When ScGaAl2N4 (Cmmm) (-1.2% uniaxial strain along [100]) is calculated with PBE0, the calculated lowest direct bandgap is 4.336 eV. When AgZnPO4 (I-4) is calculated with PBEsol+U, the calculated lowest direct bandgap is 2.268 eV. When SrCu$_{2}$SiSe$_{4}$ (No. 121) (on the lattice of CaCu2SiSe4) is calculated with HISS, the calculated lowest direct bandgap is 3.161 eV. We ran HISS+SOC on In$_{2}$Al$_{2}$N$_{3}$As (No. 8) (remark: doubtful) and found that its calculated lowest direct bandgap is 0.398 eV. When LaPO$_{3}$ (No. 160) is calculated with r2SCANh, the calculated lowest direct bandgap is 4.800 eV. When 2H-aluminum nitride (+2.25% shear strain between [0001] and [1-100]) is calculated with MN12-L, the calculated lowest direct bandgap is 5.271 eV. In experiments on unstrained AlN (2H, P63mc), the band gap is 6.2 eV (300 K). We ran evGW@r2SCAN on GaAl2P2As (P3m1) (at 1.5 GPa) and found that its calculated lowest direct bandgap is 3.007 eV. When In$_{5}$As$_{4}$Sb (No. 119) (+0.8% uniaxial strain along [001]) is calculated with hybrid DFT (HSE06), the calculated lowest direct bandgap is 0.178 eV. We ran hybrid DFT (HSE06) on In$_{3}$GaSbAs$_{3}$ (No. 160) and found that its calculated lowest direct bandgap is 0.297 eV. When strontium hafnate (No. 74) (on the lattice of SrPtO3) is calculated with DFT (r2SCAN), the calculated lowest direct bandgap is 4.581 eV. In the lab, SrHfO3 (Pnma) shows a band gap of 6.1 eV (film, spectroscopic ellipsometry). We ran DFT (r2SCAN) on LiCa$_{2}$AgI$_{6}$ (No. 146) and found that its calculated lowest direct bandgap is 3.698 eV. When Hf$_{2}$TiGeO$_{8}$ (No. 21) is calculated with GW (G0W0@PBEsol), the calculated lowest direct bandgap is 5.111 eV. We ran MS2 on SrOBr (No. 12) (at 3 GPa) and found that its calculated lowest direct bandgap is 3.369 eV. We ran r2SCAN+D3(BJ)-ATM+SOC on In$_{4}$GaP$_{3}$As$_{2}$ (No. 160) (+1.5% uniaxial strain along [11-20]) and found that its calculated lowest direct bandgap is 0.211 eV. We ran PBE0-1/3 on Ca$_{2}$SeH$_{2}$ (No. 164) and found that its calculated lowest direct bandgap is 4.913 eV. We ran DFT (r2SCAN) on CsAgPbF$_{6}$ (No. 149) (on the lattice of CsNaPbF6) and found that its calculated lowest direct bandgap is 1.490 eV.